Compound, Symmetry, System, Functional, Remark, Result, observed
KTlI2, R-3m, at 6 GPa, N12, -, harmonic mean of the directional hole effective masses 0.585 m0, -
C7H5F2NO, "P21, monoclinic", pressurized to 4 GPa, SG4, -, calculated minimum direct band gap 3.525 eV, -
Pb3STe2, "Immm, orthorhombic", -, PET-OMat-S (machine-learned potential), without LO-TO splitting, highest-frequency Γ mode without LO–TO splitting 157 1/cm, -
Hg4SnSeTe4, "Imm2, orthorhombic", -, HISS+SOC, -, calculated minimum direct band gap 1.210 eV; harmonic mean of the directional hole effective masses 1.327 m0, -
Ir-Cd compound Ir7Cd, "Fm-3m, cubic", -, HSE06 hybrid DFT, -, volume per atom 14.5 Å³ per atom, -
CsHgNO3Cl2, P63/mmc, "+1% biaxial strain in the (10-10) plane, other dimensions held", DFT (PBEsol), -, conduction-band effective mass 1.01 m0, -
ZrSSe, "Pmn21, orthorhombic", -, r²SCAN+D3(BJ), -, heat of formation -1.73 eV/atom, -
C4H21NO6, "P21/m, monoclinic", pressurized to 0.5 GPa, r²SCAN+D3(BJ), doubtful: two programs disagree under rVV10, a-axis length 7.339 Å; unit-cell parameter b 7.842 Å; c-axis length 8.412 Å; relative volume change -3.039 %, "C4H21NO6 (P21/m): a = 7.735, b = 8.094, c = 8.698 Å (single crystal, 100 K, single-crystal X-ray diffraction, on the paper's own axes)"
SrSb4O6Br2, "I4/mmm, tetragonal", (001)-plane biaxial strain: +0.75%, rVV10, -, energy relative to the unstrained structure 1.088 meV per atom; mean biaxial stress (tension positive) 1.242 GPa, -
SrLaCd2Si2, Pmma, -, r2SCAN meta-GGA, -, density of states within about 0.4 eV of the Fermi energy 0.499 states/eV per atom, -
Hf-Pb compound Hf5Pb, "Cmmm, orthorhombic", -, AM05, -, density of states within about 0.2 eV of the Fermi energy 0.895 states/eV per atom, -
PbHgCu2SeTe3, "Cm, monoclinic", -, HSEsol, -, calculated E_g 0.00 eV, -
copper indium silicide Cu2In3Si2, "C2/m, monoclinic", -, HSE12, doubtful: it relaxed to a cell whose proportions differ from the given one's by over 8%, calculated E_g 0.00 eV, -
In3AlP2As2, Cmm2, -, HSE06 hybrid DFT, -, calculated E_g 1.44 eV, -
iron titanium silicide FeTi2Si2, "C2/m, monoclinic", "-3% biaxial strain parallel to (001), zero out-of-plane strain", DFT (PBEsol), -, density of states within about 0.2 eV of the Fermi energy 0.510 states/eV per atom; energy relative to the unstrained structure 37.63 meV per atom; mean biaxial stress (tension positive) -14.82 GPa, -
scandium hafnium oxide Sc2HfO, "P63/mmc, hexagonal", -, MACE-MPA-0 (machine-learned potential), without LO-TO splitting, highest-frequency Γ mode without LO–TO splitting 357 1/cm, -
lithium calcium silver phosphide LiCa2AgP2, "P-6m2, hexagonal", -, r2SCAN meta-GGA, -, heat of formation -1.00 eV/atom, -
half-Heusler NiTiGe, -, uniaxially strained by +2.4% along [111], HLE16, -, harmonic mean of the directional hole effective masses 1.073 m0, -
tungsten titanium oxide WTiO4, "I41md, tetragonal", -, PET-MAD-S 1.6 (machine-learned potential), -, Voigt–Reuss–Hill shear modulus 99.45 GPa; Hill-averaged Young's modulus 263.6 GPa; C11 516.9 GPa; C12 48.26 GPa; C13 195.2 GPa; C33 353.5 GPa, -
CuAg3Zn2Si2S8, P1, "+2% uniaxial strain along [010], other dimensions held", DFT (PBEsol), -, harmonic mean of the directional hole effective masses 0.745 m0; energy relative to the unstrained structure 2.467 meV per atom; uniaxial stress σ (positive in tension) 2.127 GPa, -
Ca-Rh-Zn compound Ca2Rh3Zn, "R-3m, rhombohedral", -, SOGGA, -, density of states within about 0.2 eV of the Fermi energy 0.910 states/eV per atom, -
Nb-Ru compound NbRu3, "I4/mmm, tetragonal", "-3.6% [001] uniaxial strain, lateral dimensions fixed", r²SCAN+rVV10, -, density of states within about 0.2 eV of the Fermi energy 0.990 states/eV per atom; mean Fermi velocity ⟨v_F⟩ 4.752 10⁵ m/s; energy relative to the unstrained structure 27.14 meV per atom; uniaxial stress σ (positive in tension) -16.38 GPa, -
iridium nickel silicide IrNiSi4, "R-3m, rhombohedral", uniaxially strained by -0.8% along [0001], DFT (PBEsol), -, volume per atom 14.2 Å³ per atom, -
silver aluminum sulfide, "R-3m, rhombohedral", -, DFT (PBEsol), -, volume per atom 19.3 Å³ per atom, AgAlS2 (P3m1): volume = 18.14 Å³/atom (diffraction)
Y-Pd compound Y8Pd, "P-62m, hexagonal", (0001)-plane biaxial strain: -2.4%, MEAM (force field), -, energy relative to the unstrained structure 9.198 meV per atom; mean biaxial stress (tension positive) -1.970 GPa, -
Co-Pd-Zn compound CoPd4Zn, "P4/mmm, tetragonal", -, r2SCAN meta-GGA, doubtful: the cell isn't fully relaxed, total magnetic moment per atom 0.48 Bohr magnetons per atom, -
samarium iridium boride SmIr3B, "Pm-3m, cubic", (001)-plane biaxial strain: +1.5%, r2SCAN meta-GGA, -, volume per atom 15.5 Å³ per atom, -
Fe14AlGa, Cmmm, -, r2SCAN meta-GGA, -, total magnetic moment per atom 2.25 Bohr magnetons per atom, -
Mn-Ru-Al compound MnRu3Al2, "P4/mmm, tetragonal", -, DFT (PBEsol), not the ground state; doubtful, MAE (positive for easy axis) 0.000 meV per atom; MAE per unit volume (positive for easy-axis anisotropy) 0.005 MJ/m³, -
Sn2GeC5, "Amm2, orthorhombic", -, rev-vdW-DF2, -, calculated E_g 0.00 eV, -
Hf-Pt-Cu compound Hf2Pt3Cu3, "Pmmm, orthorhombic", pressurized to 1.5 GPa, DFT (PBEsol), -, density of states within about 0.2 eV of the Fermi energy 0.707 states/eV per atom, -
Ti2VSi2C5, "P3m1, trigonal", (11-20)-plane biaxial strain: +1.5%, AM05, -, total magnetic moment per atom 0.03 Bohr magnetons per atom, -